ordered InP0.5Sb0.5 [#12] was studied in DFT (PBEsol), where its density equals 6.666 g/cm³, its mean distance to the nearest neighbour equals 2.808 Å, its lattice constant a equals 6.833 Å, its lattice constant b equals 3.933 Å, its lattice constant c equals 7.451 Å and its β of the conventional cell equals 107.9 °.

Within r2SCAN meta-GGA, ZrV5Sn2 [P-4m2] is found to have a density of 7.447 g/cm³, a mean distance to the nearest neighbour of 2.472 Å, a lattice constant a of 5.150 Å, a lattice constant c of 4.905 Å and a mean distance from the Zr site to its 2 nearest neighbours of 2.452 Å.

Within r2SCAN meta-GGA, ZnCdHg2Te4 [#111] is found to have a density of 6.738 g/cm³, a mean distance to the nearest neighbour of 2.732 Å, a lattice constant a of 6.458 Å, a lattice constant c of 6.438 Å and a mean distance from the Zn site to its 4 nearest neighbours of 2.669 Å.

Within r2SCAN meta-GGA, YNi4Sn [Cmmm] is found to have a density of 8.166 g/cm³, a mean distance to the nearest neighbour of 2.524 Å, a lattice constant a of 5.010 Å, a lattice constant b of 8.813 Å, a lattice constant c of 4.075 Å and a mean distance from the Sn site to its 8 nearest neighbours of 2.572 Å.

HfIrGe2 [#129] was studied in r2SCAN meta-GGA, where its density equals 12.58 g/cm³, its mean distance to the nearest neighbour equals 2.673 Å, its lattice constant a equals 3.943 Å, its lattice constant c equals 8.759 Å and its mean distance from the Ir site to its 4 nearest neighbours equals 2.520 Å.

ordered Mg0.125Cd0.875O [#156] was studied in r2SCAN meta-GGA, where its density equals 6.235 g/cm³, its mean distance to the nearest neighbour equals 2.119 Å, its lattice constant a equals 7.183 Å, its lattice constant c equals 5.599 Å and its mean distance from the O site to its 4 nearest neighbours equals 2.171 Å.

AuC2N3 [#63] was studied in r²SCAN+D3(BJ), where its density equals 5.346 g/cm³, its mean distance to the nearest neighbour equals 1.317 Å, its lattice constant a equals 3.369 Å, its lattice constant b equals 5.802 Å and its lattice constant c equals 16.71 Å.

KCuO2 [#63] was studied in r2SCAN meta-GGA, where its density equals 3.238 g/cm³, its mean distance to the nearest neighbour equals 2.029 Å, its lattice constant a equals 4.418 Å, its lattice constant b equals 11.59 Å, its lattice constant c equals 5.393 Å and its mean distance from the K site to its 6 nearest neighbours equals 2.749 Å. Experiment gives KCuO2 (Cmcm) a = 4.374 Å (powder, time-of-flight neutron diffraction, on the paper's own axes).